Computed values

Q: What does PBEsol give for Ta3TiMo2Pt2 (I4mm)?
A: The formation energy is -0.44 eV per atom.

Q: What does r2SCAN give for BaSrSbBr (R3m)?
A: The elastic modulus C13 is 15.55 GPa, the elastic modulus C33 is 27.94 GPa, the elastic modulus C44 is 13.80 GPa, the Hill-averaged Poisson ratio is 0.268, the polycrystalline longitudinal elastic wave velocity vl is 3.009 km/s and the vt (polycrystal) is 1.695 km/s.

Task: estimate the PBEsol result for anhydrous calcium sulfate (I4_1/a) (remark: doubtful).
Answer: direction-averaged hole mass mh (harmonic mean) 4.919 m_0

Q: What does PBEsol give for ordered Sn0.75Ge0.25O2 (Pmmm) ((010) biaxial strain, ε = -1%)?
A: The atomic volume is 11.4 Å^3/atom.

Q: What does PET-MAD-S 1.6+D3(BJ) (machine-learned potential) give for ZnTl3AsSe4 (P1) (remark: without LO-TO splitting)?
A: The highest optical phonon frequency at Γ is 224 cm-1.

Task: estimate the G0W0+BSE result for Rb2ZnHgF6 (Fm-3m).
Answer: BSE refractive index at 589 nm 1.563

Q: What does EAM (force field) give for AgAu (Pmma)?
A: The atomic volume is 16.9 Å^3/atom.

Task: estimate the GW (G₀W₀@r2SCAN) result for delafossite ScCuO2 (R-3m) (under biaxial strain of +4.5% in the (0001) plane, other dimensions fixed).
Answer: theoretical bandgap energy 3.42 eV
Experiment gives unstrained ScCuO2 (3-layer polytype, R-3m) an optical gap of 3.88 eV (powder, UV-vis absorption spectra).

Task: estimate the r2SCAN+SOC result for Ca2CeIr (Cmcm).
Answer: D(E) averaged from about 0.2 eV below to about 0.2 eV above EF 1.375 states/eV per atom, largest single-site spin moment (m_max) 0.795 μB and largest absolute orbital contribution to an atom's magnetic moment 0.164 μB

Task: estimate the EAM (force field) result for Fe6Co2PdNi (P4mm) (remark: doubtful: it relaxed to a cell whose proportions differ from the given one's by over 8%).
Answer: bulk elastic modulus 170 GPa

Q: What does PBEsol give for Sn3Cd4S3Se4 (R3m)?
A: The atomic volume is 22.9 Å^3/atom.

Task: estimate the PET-MAD-S 1.6 (machine-learned potential) result for Rb2Ag2ZrSe4 (C222).
Answer: atomic volume 30.3 Å^3/atom

Q: What does PET-OMAD-S (machine-learned potential) give for Ca2SbTaO6 (R-3) (pressure: 6 GPa)?
A: The atomic volume is 12.9 Å^3/atom.

Q: What does LDA give for W4Se5Te3 (P3m1) (-1% biaxial strain in the (0001) plane)?
A: The theoretical direct gap Eg,dir is 0.803 eV.

Q: What does PBEsol give for MoAu8 (I4/mmm)?
A: The crystallographic density Dx is 18.23 g/cm^3, the average nearest-neighbor distance ⟨dNN⟩ is 2.833 Å, the lattice constant a is 8.807 Å, the c-axis lattice parameter is 3.928 Å and the mean distance d_avg of the 12 nearest atoms from the Au site is 2.888 Å.

Task: estimate the PBEsol result for Ag2Ta2Se5S (Cm) ([010] axis strained by +2%, remaining dimensions unchanged).
Answer: D(E) averaged from about 0.2 eV below to about 0.2 eV above EF 0.058 states/eV per atom, ΔE vs. the undeformed cell 2.928 meV/atom and uniaxial stress (tension positive) 2.639 GPa